Hf2Zr3N4 in P-3m1, trigonal ((0001) plane strained biaxially by -1.5%) was studied in DFT (PBEsol), where its energy relative to the unstrained cell equals 8.308 meV/atom and its mean in-plane stress, positive in tension equals -6.968 GPa.
Within r2SCAN meta-GGA, CuO in Cmce, orthorhombic is found to have a density of states within about 0.4 eV of the Fermi level of 0.615 states/eV per atom.
Within BLYP, ZrRuFeSn in P-43m (remark: doubtful: it includes the strain energy of another functional's geometry) is found to have an energy relative to the F-43m order of -4.142 meV/atom.
Within WC, CrS in P63/mmc (+1.2% biaxial strain in the (0001) plane) is found to have a net magnetic moment of 0.0 μB per atom.
Within DFT-LDA, B-Ta2O5 in C2/c, monoclinic is found to have a calculated smallest direct gap of 3.245 eV. Measurements on Ta2O5 (Amm2) find a band gap of 4.0 eV (powder, diffuse reflectance).
Within DFT (PBEsol), RuCoNiCu2Al5 in Amm2, orthorhombic (uniaxial strain ε = -1.2% along [001]) is found to have a net magnetic moment of 0.0 μB per atom.
Within DFT (PBEsol), Sc4O in Cmce, orthorhombic ([001]–[010] shear strain: +2.4%) is found to have a density of states within about 0.2 eV of the Fermi level of 1.579 states/eV per atom, an energy relative to the unstrained cell of 1.320 meV/atom and a shear stress of 0.972 GPa.
RuNiCo4 in C2/m (on the lattice of RuIrCo4) was studied in HSE06 hybrid DFT, where its calculated band gap equals 0.0 eV.
ordered Sn0.5Ge0.5S0.5Se0.5 in Pm, monoclinic ([100]–[001] shear strain: +2.25%) was studied in HSE06 hybrid DFT, where its calculated band gap equals 0.7 eV.
Ag2FeSnS4 in Fmm2, orthorhombic ((001) plane strained biaxially by -1%) was studied in DFT (PBEsol), where its longest distance from Fe to its first shell of neighbours equals 2.243 Å and its strain normal to the (001) plane equals 1.353 %.
LaRuPbSi in P21/m, monoclinic (uniaxial strain ε = -1% along [010]) was studied in r2SCAN meta-GGA, where its lattice constant a equals 4.571 Å, its lattice constant b equals 4.372 Å, its lattice constant c equals 9.120 Å, its density equals 8.824 g/cm³, its mean distance to the nearest neighbour equals 2.645 Å and its shortest distance from Si to its first shell of neighbours equals 2.386 Å.
Within r2SCAN meta-GGA, HgBiAsSe in R3m, rhombohedral is found to have a calculated band gap of 0.2 eV.
Zr3Al2 in P4/mbm (at 10 GPa) was studied in r2SCAN meta-GGA, where its volume equals 19 Å³ per atom.
Within GFN1-xTB (tight binding), lonsdaleite Ge ((11-20) plane strained biaxially by +4.5%) is found to have a volume of 26 Å³ per atom. In the lab, unstrained Ge (Fd-3m) shows a volume of 22.63 Å³/atom (diffraction).
Within r2SCAN meta-GGA, ordered Ba0.75Ca0.25TaIr in I4mm, tetragonal is found to have a density of states within about 0.4 eV of the Fermi level of 0.800 states/eV per atom.
Within r2SCAN meta-GGA, Lu3Rh2Pt in P4/mmm is found to have a bulk modulus of 134 GPa.